formula & symmetry & case & functional & result & observed \\
\hline
In5AlN6 & P31m & - & DFT (PBEsol) & G_VRH 62.20 GPa; E_Hill 163.3 GPa; elastic stiffness constant C11 235.3 GPa; elastic stiffness constant C12 110.7 GPa; elastic stiffness constant C13 92.47 GPa & - \\
orthorhombic Al3NiRu2 & No. 65 & under biaxial strain of -1.5% in the (001) plane & DFT (PBEsol) & energy relative to the unstrained structure 7.177 meV per atom; average in-plane stress (σxx + σyy)/2 (tensile > 0) -5.947 GPa & - \\
Ba2Zn3As2O2 & I4/mmm & - & DFT (PBEsol) & lattice constant a 4.150 Å; lattice constant c 19.52 Å; mass density 6.448 g/cm3; avg. NN distance rNN 2.431 Å; shortest O–X distance (X in the first shell) 2.075 Å; longest O–neighbour distance in the first coordination sphere 2.075 Å & a = 4.22 Å \\
orthorhombic Ge3Mo10Si3 & No. 42 & under uniaxial strain of -0.8% in the [100] direction & DFT (PBE) & lattice constant a 4.902 Å; lattice parameter b 13.88 Å; lattice constant c 13.85 Å; mass density 8.891 g/cm3; avg. NN distance rNN 2.535 Å; shortest Ge–X distance (X in the first shell) 2.568 Å & - \\